DFT results

(10-10)-oriented hexagonal Mg3BN3 surface
functional: DFT (r2SCAN)
surface energy: 1.09 J/m2

W4KN6 (space group Pmm2, No. 25)
functional: DFT (r2SCAN)
density: 10.19 g/cm³
energy above competing phases: 42 meV/atom
cohesive energy: 6.11 eV/atom
states at Fermi level: 0.25 per eV per atom

Mn3Hf(SeO3)8 (space group P-1)
functional: hybrid DFT (HSE06)
energy of formation: -1.20 eV/atom

Be2Y2CaP4ON10 (space group P4bm, No. 100)
functional: PBEsol ΔSCF, scaled to measurement
estimated energy of Ce³⁺'s lowest 4f-5d absorption: 3.44 eV

(001)-oriented CaNaOF surface (space group P4/mmm, No. 123)
functional: DFT (r2SCAN)
surface energy: 0.51 J/m2

VTiO3 (space group R3c, No. 161), neutral titanium vacancy, Ti-rich
functional: r²SCAN+U
defect formation energy: 4.61 eV

NiSrSi (space group P2_13, No. 198)
functional: DFT (r2SCAN)
energy of formation: -0.55 eV/atom

(210)-oriented NiHfP surface (space group Pnma, No. 62), no spin
functional: DFT (r2SCAN)
surface energy: 1.55 J/m2

IrEr2Na3S6 (space group C2/m, No. 12)
functional: DFT (r2SCAN)
density: 5.31 g/cm³
energy above competing phases: 78 meV/atom

(10-13)-oriented SnTe surface (space group P6_3/mmc, No. 194)
functional: r²SCAN+rVV10
surface energy: 0.35 J/m2

Cd3MgS4 (space group P-43m, No. 215)
functional: r²SCAN+rVV10
density: 4.18 g/cm³
energy above competing phases: 17 meV/atom
cohesive energy: 3.25 eV/atom

LuCsO2 (space group P6_3/mmc, No. 194)
functional: DFT (r2SCAN)
electronic permittivity by r2SCAN: 3.94

(01-14)-oriented Ti4ON surface (space group P-3m1, No. 164)
functional: DFT (r2SCAN)
surface energy: 2.21 J/m2

Zr3ScC3Cl2 (space group P3m1, No. 156)
functional: DFT (r2SCAN)
bulk modulus: 64 GPa

Zr10Lu12GeSiO42 (space group P1, No. 1)
functional: DFT (r2SCAN)
bulk modulus: 114 GPa

BaCs2SiO4 (space group C2/m, No. 12)
functional: DFT (LDA)
energy of formation: -2.74 eV/atom

HgAs2O6 (space group P-31m, No. 162)
functional: hybrid DFT (HSE06)
theoretical least direct gap: 3.44 eV
theoretical band gap with spin-orbit coupling: 2.54 eV

Rh2FeGa (space group I4/mmm)
functional: DFT (r2SCAN)
energy of formation: -0.55 eV/atom

Sn4Sr2Ba3O13 (space group P4/mmm, No. 123)
functional: hybrid DFT (HSE06)
theoretical band gap: 2.90 eV

NiCu2Ag3Al2 (space group P4/nmm)
functional: DFT (r2SCAN)
net moment: 0.00 μB/atom

(211)-oriented PdCs2I4 surface (space group P4/mmm, No. 123)
functional: r²SCAN+rVV10
remark: may be polar
surface energy: 0.22 J/m2

WZn3N4 (space group P-43m, No. 215)
functional: hybrid DFT (HSE06)
theoretical band gap: 3.14 eV
experiment: WZn3N4 (Pmn21): band gap = 4.0 eV (powder, diffuse reflectance)

Be11CaSe12 (space group P-31m, No. 162)
functional: hybrid DFT (HSE06)
energy of formation: -0.48 eV/atom

GaZn2AgS4 (space group I-42m, No. 121)
functional: derived from HSE06, and from the study of doping limits (r²SCAN, against HSE06's band edges)
span between the two doping limits: 1.21 eV

Si4B6O17 (space group C2, No. 5)
functional: hybrid DFT (HSE06)
theoretical band gap: 7.17 eV

AlBa2KO4 (space group P2_13, No. 198)
functional: DFT (r2SCAN)
density: 4.75 g/cm³
cohesive energy: 5.24 eV/atom

(001)-oriented Mo2KO5 surface (space group Immm, No. 71)
functional: DFT (r2SCAN)
surface energy: 0.27 J/m2

BeCdSe2 (space group I-42d, No. 122)
functional: r²SCAN+rVV10
density: 5.28 g/cm³
energy above competing phases: 22 meV/atom
cohesive energy: 3.46 eV/atom

Ti4NiAg2 (space group I4/mmm)
functional: DFT (r2SCAN)
theoretical band gap: 0.00 eV

ZnIrNbMg (space group F-43m, No. 216)
functional: hybrid DFT (HSE06)
theoretical least direct gap: 1.64 eV
theoretical band gap with spin-orbit coupling: 1.24 eV

(0001)-oriented NiSr2 surface (space group P-3m1, No. 164), slab: large
functional: RPBE
adsorption energy of H by RPBE: -0.63 eV
adsorption energy of CO by RPBE: -0.78 eV
adsorption energy of H less that of CO by RPBE: 0.15 eV

Zr3BN (space group Cmcm, No. 63)
functional: DFT (r2SCAN)
theoretical band gap: 0.00 eV